First-principles data

Compound; Symmetry; Case; Functional; Remark; Result; expt.
BaAgBr3; C2/m; -; PBEsol; -; formation energy -1.57 eV per atom; -
SeS; P1; +3% biaxial strain in the (010) plane, other dimensions held; r²SCAN+D3(BJ); "doubtful: it relaxed to a cell whose proportions differ from the given one's by over 8%; without LO-TO splitting"; highest zone-center phonon 429 cm⁻¹; -
ThCdNAs; R-3m; -; r2SCAN; -; theoretical band gap 0.78 eV; -
hexagonal lanthanum lutetium oxide (LaLuO₃); P6̄m2, No. 187; -; r2SCAN; -; "density 6.014 g/cm³; mean distance to the nearest neighbour 2.298 Å; lattice constant a 6.100 Å; lattice constant c 3.100 Å; mean distance from the Lu site to its 6 nearest neighbours 2.266 Å"; -
cubic Ti₂MoRu; Fm3̄m, No. 225; -; LDA; -; lowest optical phonon at the zone centre (negative if imaginary) 180.2 cm⁻¹; -
Rh2PtSn; P4/mmm; -; PBEsol; -; formation energy -0.33 eV per atom; -
tetragonal Ag₄SnSb; P4/mmm, No. 123; +1% biaxial strain in the (110) plane; r2SCAN; -; volume 20.5 Å³ per atom; -
AuGaSSe; I212121; -; HISS; -; theoretical band gap 1.25 eV; -
tetragonal silver indium ditelluride (AgInTe₂); P4̄m2, No. 115; -; PET-OMAD-S (machine-learned potential); -; "elastic constant C44 20.22 GPa; Poisson's ratio (Hill average) 0.337; longitudinal speed of sound in a polycrystal 3.161 km/s; transverse speed of sound in a polycrystal 1.568 km/s; elastic Debye temperature 163.1 K"; "AgInTe2 (I-42d): longitudinal speed of sound 3.12 km/s (at room temperature, by ultrasonic pulse-echo, on a polycrystal); AgInTe2 (chalcopyrite, I-42d): Debye temperature 156 K (calorimetric, 0 K value, low-temperature specific heat); AgInTe2 (diamond-like, I-42d): transverse speed of sound 1.516 km/s (ceramic, ultrasonic resonance interference)"
cubic GeSi₇C₈; F4̄3m, No. 216; -; PBEsol; without LO-TO splitting; highest zone-center phonon 820 cm⁻¹; -
tetragonal YCuTl₅; P4/mmm, No. 123; -; HSE06; without LO-TO splitting; highest zone-center phonon 129 cm⁻¹; -
anti-CdCl2-type yttrium hypocarbide; -; +0.8% biaxial strain in the (0001) plane; optB88-vdW; -; theoretical band gap 0.00 eV; unstrained Y2C (R-3m): band gap 0 eV (metallic, no gap)